Calculations on Ga1 In3 N5 Sc1 [No. 160] (-1.5% biaxial strain in the (0001) plane) with PET-MAD-S 1.6+D3(BJ) (machine-learned potential) (remark: without LO-TO splitting) yield an ω_max(Γ) of 700 cm^-1.

Experiment gives unstrained SiO2 (P42/mnm) a highest zone-centre phonon of 966.2 cm⁻¹ (Raman). Calculations on beta-cristobalite SiO2 [I-42d] (+1.5% shear strain between [110] and [001]) with Tersoff (force field) (remark: without LO-TO splitting) yield an ω_max(Γ) of 1231 cm^-1.

With PET-OMAD-S (machine-learned potential), we obtain for Nb1 W3 [No. 225] (remark: without LO-TO splitting) an ω_max(Γ) of 232 cm^-1.

With HSE12s, we obtain for As1 B4 N2 P1 [No. 6] (at 4.5 GPa) (remark: without LO-TO splitting) an ω_max(Γ) of 1085 cm^-1.

Calculations on hcp Cd [No. 194] (at 6 GPa) with SOGGA (remark: doubtful: the k-mesh, or the interpolation on it, may be too coarse; without LO-TO splitting) yield an ω_max(Γ) of 164 cm^-1.

Calculations on SnGe7C2 [I-4m2] (+2% biaxial strain in the (100) plane) with r2SCAN (remark: without LO-TO splitting) yield an ω_max(Γ) of 501 cm^-1.

Calculations on AlCdPt2In2 [P-4m2] (on the lattice of MgCdPt2In2) with r2SCAN (remark: without LO-TO splitting) yield an ω_max(Γ) of 216 cm^-1.

Calculations on P2 V1 [No. 12] (-0.8% uniaxial strain along [001]) with r2SCAN (remark: without LO-TO splitting) yield an ω_max(Γ) of 451 cm^-1.

With HISS, we obtain for C1 N4 Si2 [No. 41] (+2.4% uniaxial strain along [100]) (remark: without LO-TO splitting) an ω_max(Γ) of 2393 cm^-1.

Calculations on CH4 [No. 217] (at 2 GPa) with PET-OMat-S+D3(BJ) (machine-learned potential) (remark: without LO-TO splitting) yield an ω_max(Γ) of 3116 cm^-1.

With r2SCAN, we obtain for Al1 As3 Ga4 P2 [No. 160] (remark: without LO-TO splitting) an ω_max(Γ) of 418 cm^-1.

With PBEsol, we obtain for Br5 Cl1 Na2 V2 [No. 38] (remark: not the ground state; without LO-TO splitting) an ω_max(Γ) of 306 cm^-1.

With HSE06, we obtain for Br1 Cl1 S2 Sn3 [No. 8] (on the lattice of Pb3S2BrCl) (remark: without LO-TO splitting) an ω_max(Γ) of 265 cm^-1.

Calculations on Cd1 In3 Mg2 Sc6 [No. 12] (+2.4% biaxial strain in the (100) plane) with HSE06 (remark: without LO-TO splitting) yield an ω_max(Γ) of 282 cm^-1.

Calculations on Ba2TeCl2 [P-3m1] with r2SCAN (remark: without LO-TO splitting) yield an ω_max(Γ) of 159 cm^-1.

With r2SCAN, we obtain for LaTi2CoIr [Cmcm] (remark: without LO-TO splitting) an ω_max(Γ) of 313 cm^-1.

Calculations on InGa2AuAs4 [Pmm2] with MACE-MPA-0 (machine-learned potential) (remark: without LO-TO splitting) yield an ω_max(Γ) of 232 cm^-1.

With r2SCAN, we obtain for CdSb-type ZnAs (at 4 GPa) (remark: without LO-TO splitting) an ω_max(Γ) of 270 cm^-1.

With SevenNet-0 (machine-learned potential), we obtain for Ge1 O8 Zr3 [No. 47] (remark: without LO-TO splitting) an ω_max(Γ) of 798 cm^-1.

Calculations on Ca1 Co2 Si2 [No. 139] (-2.4% biaxial strain in the (001) plane) with r2SCAN (remark: without LO-TO splitting) yield an ω_max(Γ) of 427 cm^-1.

With PBEsol, we obtain for Cr3 Fe1 Mo2 [No. 166] (-3% uniaxial strain along [11-20]) (remark: without LO-TO splitting) an ω_max(Γ) of 403 cm^-1.

Calculations on Pb1 Se6 Sn5 [No. 12] (+2.4% shear strain between [001] and [010]) with PET-OMat-S (machine-learned potential) (remark: without LO-TO splitting) yield an ω_max(Γ) of 135 cm^-1.

In the lab, InN (F-43m) shows a highest zone-centre phonon of 457 cm⁻¹ (film, Raman scattering). With PBEsol, we obtain for wurtzite InN [P63mc] (-2.4% uniaxial strain along [11-20]) (remark: without LO-TO splitting) an ω_max(Γ) of 569 cm^-1.

With r2SCAN, we obtain for Al4 Ga1 N5 [No. 82] (at 10 GPa) (remark: without LO-TO splitting) an ω_max(Γ) of 785 cm^-1.